Calculated properties

AM05 run on zinc-blende ZnSe finished: volume = 23 Å³/atom; vs experiment: volume 22.55 Å³/atom (diffraction)
MACE-MPA-0 (machine-learned potential) run on Al3InGa2As6 (P1, triclinic) finished: volume = 24 Å³/atom
DFT-PBE run on Na2BaMgPNO8 (P3, trigonal) finished: volume = 12 Å³/atom
DFT (LDA) run on BaAu5 (P6/mmm) finished: volume = 22 Å³/atom; vs experiment: volume 21.23 Å³/atom (diffraction)
DFT-PBEsol run on CsPbBr2Cl (P4/mmm, tetragonal) finished: volume = 39 Å³/atom
DFT-PBEsol run on In5AlGa2Te8 (C2, monoclinic) finished: volume = 29 Å³/atom
DFT-PBEsol run on Ni3Pd5Ag2Cu2In4 (Cm, monoclinic) finished: volume = 15 Å³/atom
PET-MAD-S 1.6 (machine-learned potential) run on Au6AsPS6 (R3) finished: volume = 22 Å³/atom
PET-OMat-S (machine-learned potential) run on Sr4Ca4SnGe3 (Pm, monoclinic) finished: volume = 32 Å³/atom
r²SCAN+rVV10 run on Hf3CoNiSi3 (Cmc21) finished: volume = 15 Å³/atom
PET-OMat-S (machine-learned potential) run on Al2NP (R3m, rhombohedral) finished: volume = 15 Å³/atom
DFT-PBEsol run on InGa3Al2As2Sb4 (C2, monoclinic) finished: volume = 22 Å³/atom